Calculated properties

Q: What does r2SCAN give for RuAl3Si2 [I4cm, No. 108]?
A: The formation energy is -0.34 eV per atom.

Task: estimate the r2SCAN result for BaY2O4 [Pnma, No. 62].
Answer: density 5.77 g/cm³, energy above competing phases -29 meV/atom and cohesive energy 6.68 eV/atom

Q: What does HSE06 give for KVO2(OH)2 [Fdd2, No. 43]?
A: The formation energy is -1.89 eV per atom.

Q: What does vdW-DF3-opt2 give for Ac2BiBr2 [R-3m, No. 166]?
A: The formation energy is -1.49 eV per atom.

Task: estimate the VASP (PBEsol) result for a crystal of germanium grown at 800 °C with gallium impurities at a density of 10^20.07 cm⁻³.
Answer: log10 of the holes per cm³ 20.07

Task: estimate the r2SCAN+rVV10 result for the (0 1 0) surface of SrSi2O5 [Pmn2_1, No. 31].
Answer: ionization energy 5.36 eV

Task: estimate the DD-r2SCANH with spin-orbit coupling result for CdGa2O4 spinel.
Answer: excess of the least direct gap over the band gap by DD-r2SCANH 0.08 eV

Q: What does r2SCAN+rVV10 give for Th2TlC2Te2 [P2_1/c, No. 14]?
A: The volume is 26.3 Å³ per atom.

Task: estimate the r2SCAN result for Sc2PdSi [Pmmn, No. 59].
Answer: surface energy of the lowest termination of the easiest face 1.13 J/m²

Q: What does VASP (HSE06, coarse mesh) give for In2AsP at a strain of −1%?
A: The radiative coefficient B is 0.858 10⁻¹⁰ cm³/s, the log10 of the direct electron Auger coefficient Cn is -30.40 cm⁶/s and the height of the lowest X or L valley is 0.921 eV.

Q: What does r2SCAN give for Er2NiSn6 [Amm2, No. 38] (remark: 4f moments left out)?
A: The magnetic moment is 0.00 μB per atom.

Task: estimate the r2SCAN result for Si: the Si(001) surface with 1 Cl, 1 Ge and 3 Si added, structure 88eeab.
Answer: energy from the start -0.09 eV

Q: What does PBE give for the (11-21) surface of ZrTcP [P-62m, No. 189]?
A: The adsorption energy of N by PBE is -1.24 eV.

Q: What does PBEsol give for BaAg [Pnma, No. 62]?
A: The density is 6.00 g/cm³ and the states at Fermi level is 0.66 per eV per atom.
In the lab, it shows a density of 5.68 g/cm³ (FeB type, X-ray diffraction).

Q: What does r2SCAN give for CuNbF6 [P-31c, No. 163]?
A: The flatness of the equilibrium shape is 1, the elongation of the equilibrium shape is 1.16, the sphericity of the equilibrium shape is 0.93 and the formation energy of a 5 nm particle is -2.799 eV per atom.

Task: estimate the VASP (r2SCAN) with the Fermi model result for P-doped Si (50 nm, 4×10²⁰ cm⁻³) on B-doped Si (1×10¹⁷ cm⁻³) annealed for 0.0085 s at 1250 °C.
Answer: drive-in 23.5 nm, sheet resistance 90.6 Ω/sq, slope at the junction 1.87 nm/decade and active dopant at the surface 30.5 10¹⁹ cm⁻³

Q: What does r2SCAN give for CaNi4Cu2 [P4_2/mnm, No. 136]?
A: The volume is 13.4 Å³ per atom.

Task: estimate the r2SCANh result for Sr3H2(BH4)2F2 [C2/m].
Answer: volume 11.0 Å³ per atom

Q: What does r2SCAN+rVV10 give for SrRh2Sb2 [I4/mmm]?
A: The largest atomic moment is 0.39 μB, the magnetisation is 0.10 T, the size of the spin polarisation at Fermi level is 1 % and the lead of parallel spins over the best other order is 1 meV per magnetic atom.

Task: estimate the r2SCAN result for the (0 0 1) surface of LuTa7Rh2 [P4/mmm, No. 123].
Answer: work function 2.46 eV

Task: estimate the r2SCAN result for HfZr2O3 [P-62m, No. 189].
Answer: density 8.86 g/cm³, cohesive energy 7.26 eV/atom and states at Fermi level 0.03 per eV per atom

Q: What does PBE give for the (1 1 1) surface of rock-salt ZrO [Fm-3m, No. 225] (alt. termination)?
A: The surface energy is 0.75 J/m².

Task: estimate the r2SCAN result for K6Na4Ba2O7 [P-3m1, No. 164].
Answer: formation energy -1.52 eV per atom

Q: What does our DFT code (PBE) give for the −1% strained Pt3Ag/Co/Rh(111) surface?
A: The d-band centre is -2.61 eV, the lowest exchange energy with the second layer is 0.65 eV, the height of OH above the scaling line is 0.24 eV, the overpotential of oxygen reduction is 0.451 V and the overpotential of hydrogen evolution is 0.04 V.

Task: estimate the PBE result for L12 La3In [Pm-3m, No. 221].
Answer: magnetic moment 0.00 μB per atom

Task: estimate the LDA result for CuTa2PS2 [P6_3mc, No. 186].
Answer: magnetic moment 0.00 μB per atom

Task: estimate the r2SCAN+rVV10 result for the (11-20) surface of ThAl2 [P6/mmm].
Answer: surface energy 1.70 J/m²

Q: What does r2SCAN+rVV10 give for PtIrBrCl7 [C222, No. 21]?
A: The density is 4.96 g/cm³, the energy above competing phases is 12 meV/atom and the cohesive energy is 3.06 eV/atom.

Q: What does r2SCAN give for MnRuAs [P-62m]?
A: The volume is 14.8 Å³ per atom.
Experimentally, MnRuAs (P-62m) has a volume of 14.76 Å³/atom (diffraction).

Task: estimate the r2SCAN result for the (112) surface of Ta2Os [I4/mmm].
Answer: surface energy 2.95 J/m²

Task: estimate the r2SCAN result for RbNbB2O6 [Cm, No. 8].
Answer: formation energy -2.61 eV per atom

Q: What does VASP (PBEsol) give for beryllium-doped BAs with a dopant concentration of 10^20.4 cm⁻³, grown at 725 °C and anion share 0.6 (remark: in holes, at the solubility limit)?
A: The log10 of the doping limit per cm³ is 19.50.